Formula  Symmetry  Case  Functional  Remark  Result  lab value
In4GaPAs4  No. 44  -  PBEsol  -  G_VRH 29.80 GPa; Young's modulus (Voigt–Reuss–Hill average) 76.62 GPa; VRH Poisson's ratio 0.286; empirical-model Hv 4.500 GPa; polycrystalline P-wave velocity 4.290 km s⁻¹; aggregate shear-wave velocity V_S 2.350 km s⁻¹  -
Sn2Se3  No. 15  -  PBEsol  -  atomic volume 25.9 Å³/atom  -
Nb5Mn4Ru  No. 123  -  r2SCAN  -  power reflection coefficient at 589 nm 61.91 %; refractive index at a wavelength of 193 nm 0.852; extinction coefficient k at 193 nm 3.021  -
Ba2CuF6  I4/mmm  -  HSE06  doubtful  computed E_g 3.07 eV  -
Mg5Pd4Pt  P4/mmm  -  r2SCAN  -  formation enthalpy -0.77 eV per atom  -
In3Ga2P5  No. 123  -  r2SCAN  -  formation enthalpy 0.08 eV per atom  -
Lu2OS2  No. 14  -  HSE06  -  formation enthalpy -2.76 eV per atom  -
K2SiAsP  No. 46  -1.6% uniaxial strain along [001]  HSE06  -  computed E_g 1.87 eV  -
BaCaMg4As4  No. 65  -  PBEsol  -  atomic volume 23.9 Å³/atom  -
ScRu2BP  No. 63  -  PBEsol  -  Debye characteristic temperature from elastic data 425.6 K  -
Co4SiGe  No. 26  -  r2SCAN  -  N(E) within ~0.4 eV of E_F 0.706 states/eV per atom; spin polarisation near the Fermi level -38.93 %; maximum spin magnetic moment on a single atom 1.096 μ_B  -
Pt3ZrTeSe7  No. 156  +3% uniaxial strain along [11-20], other dimensions held  rev-vdW-DF2  -  N(E) within ~0.4 eV of E_F 0.322 states/eV per atom; energy relative to the unstrained structure 8.455 meV/atom; tension-positive uniaxial stress 3.951 GPa  -
Cu2InBi2  No. 11  on the lattice of Au2InBi2  PBEsol  doubtful  N(E) within ~0.2 eV of E_F 0.421 states/eV per atom  -
rhombohedral As2Te3  -  +2.25% biaxial strain in the (0001) plane  r²SCAN+D3(BJ)  doubtful: the gap is so narrow that the bands may be crossed or inverted  computed direct gap E_g,dir 0.114 eV  unstrained As2Te3 (monoclinic, C2/m): band gap = 1.0 eV (0 K)
SnReTe4  No. 12  -  LDA  -  N(E) within ~0.2 eV of E_F 0.841 states/eV per atom; spin polarisation near the Fermi level -4.10 %; maximum spin magnetic moment on a single atom 0.448 μ_B  -
hexagonal diamond Si  No. 194  -3.6% biaxial strain in the (11-20) plane  PBEsol  -  atomic volume 19.1 Å³/atom  unstrained Si (Fd-3m): volume = 20.02 Å³/atom (diffraction)
trirutile-type Li2TiF6  -  +1.6% biaxial strain in the (100) plane  PBEsol  -  m_h* (harmonic average over directions) 3.792 m0; energy relative to the unstrained structure 0.865 meV/atom; mean in-plane stress σ_∥ (positive = tensile) 1.400 GPa  -
In2SnGeGa2Te6  No. 38  -  r2SCAN  -  formation enthalpy -0.22 eV per atom  -
Pb3Sn3Se4Te2  No. 12  +4.5% shear strain between [010] and [001]  PBEsol  -  energy relative to the unstrained structure 3.022 meV/atom; shear stress τ 0.737 GPa  -
Pd2GaPb3  No. 42  -  optPBE-vdW  -  N(E) within ~0.2 eV of E_F 0.453 states/eV per atom  -
YAgSTe  No. 166  on the lattice of YAuSTe  HSE06  -  computed E_g 1.42 eV  -
Hf5Se9Te  P3m1  +2% biaxial strain in the (0001) plane  HSE06+D3(BJ)  -  computed direct gap E_g,dir 1.071 eV  -
Mn2Ir4TlAl  No. 123  -  PBEsol  not the ground state  K_0 224 GPa  -
Sb2GaP2As  No. 107  -  HSE06  doubtful: it includes the strain energy of another functional's geometry  formation enthalpy 0.10 eV per atom  -